Simulation summary

Sr3Ca2O5 (C2/m), (010) surface, 5.2 Å film
functional: rigid-ion Morse (force field)
surface energy γ: 1.2 J m⁻²

MgZnCd2O4 (Pm)
functional: WC
average electron effective mass: 0.13 mₑ

Se2S7 (P1, triclinic), As incorporated on the Se sublattice (AsSe) (site 2 of 2), 25% As-doped
functional: rSCAN
theoretical widest band gap in the vicinity of the Fermi level: 0.634 eV
theoretical energy separation between the highest filled and lowest empty states: 0.593 eV

ScAl3O6 (R3, rhombohedral), neutral Al monovacancy (VAl) (site 1 of 3), relative to the pure elements, supercell of 40 atoms
functional: GGA-PBEsol
ΔEf: 12.0 eV

ZrTi2S6 (P-3m1, trigonal)
functional: rev-vdW-DF2
lattice parameter along the a axis: 3.489 Å
c-axis length: 17.06 Å

Li4Ag2PbBi (R3m), (11-20) surface, 9.4 Å film
functional: GGA-PBEsol
remark: doubtful
near-Fermi-level density of states (DOS, window half-width ≈ 0.2 eV): 0.265 states/eV per atom

GaB5P3As3 (P3m1), Pb substituting for B (site 3 of 5), 1 in 15
functional: DFT-LDA
near-Fermi-level density of states (DOS, window half-width ≈ 0.4 eV): 0.110 states/eV per atom

CdI2-type hafnium diselenide
functional: r²SCAN+D3(BJ)
theoretical widest band gap in the vicinity of the Fermi level: 0.835 eV
theoretical energy separation between the highest filled and lowest empty states: 0.835 eV
observed: band gap = 1.1 eV

V3B4 (Immm, orthorhombic)
functional: GGA-PBE
near-Fermi-level density of states (DOS, window half-width ≈ 0.2 eV): 0.408 states/eV per atom

MnFeGe4 (I422), (100) surface, 8.9 Å film
functional: GGA-PBE
⟨dNN⟩: 2.429 Å
slab thickness between the outermost nuclei: 7.783 Å
closest atom–atom distance: 2.376 Å

PbSiGe2 (I-42d)
functional: r2SCAN meta-GGA
heat of formation: 0.2 eV atom⁻¹

InGaAl2O6 (R3, rhombohedral)
functional: MACE-MPA-0 (machine-learned potential)
volume: 10 Å³ per atom